Computed values

Within LDA, Ga₆TeS₂Se₃ (space group P321, #150) (remark: doubtful: it includes the strain energy of another functional's geometry) is found to have a formation energy from the elements of -0.5 eV per atom.
Na₂PdC₂ (space group P3̄m1, #164) was studied in r2SCAN, where its unit-cell parameter a equals 4.433 Å and its lattice parameter c equals 5.252 Å. As measured, it has a = 4.464 Å (powder diffraction).
A sheet of TaMoSe4 (space group Cm) (2 layers) was studied in PBE+D3(BJ), where its work function φ equals 5.4 eV.
Within LDA (VWN), HfZrSi2S2 (space group Imma) (remark: doubtful: it includes the strain energy of another functional's geometry) is found to have a mixing enthalpy with respect to P4/nmm ZrSiS and P4/nmm HfSiS of 0.350 meV/atom.
Within PBEsol, the (001) surface of rock-salt AgCl (space group Fm-3m) (8.2 Å film) is found to have a VBM depth below vacuum of 5.4 eV. When AgCl (Fm-3m) is measured, the ionisation energy is 6 eV (photoemission threshold).
TiNbN₂ (space group P6̄m2, #187) was studied in PBE, where its volume equals 10 Å3/atom.
A N dopant on a C site (site 2 of 6) in HfSi₅C₆ (space group Pm, #6) (sublattice concentration 1/12) was studied in MACE-MPA-0 (machine-learned potential), where its substitution energy E_sub equals -1.5 eV.
W2MoS5Se (space group Cm) was studied in PBE+D3(BJ) (remark: doubtful), where its effective mass of electrons equals 0.58 m_e.